hexagonal Sc6MoAs2 (space group P-62m, no. 189), substitutional Ta on the Sc site (12-fold site), 1/18 substitution by HLE17 => electronic density of states near the Fermi level (within about 0.4 eV) 0.957 states/eV per atom
chalcopyrite magnesium silicon phosphide, substitutional Pd on the Si site, 1/16 substitution by LDA (remark: doubtful: the moment doesn't fit the electron count, so bands are partly filled on this k-mesh) => theoretical widest band gap in the vicinity of the Fermi level 0.358 eV, theoretical gap between the highest occupied and lowest unoccupied levels 0.000 eV; vs experiment: undoped MgSiP2 (chalcopyrite, I-42d): band gap = 2.34 eV (UV-vis-NIR transmittance)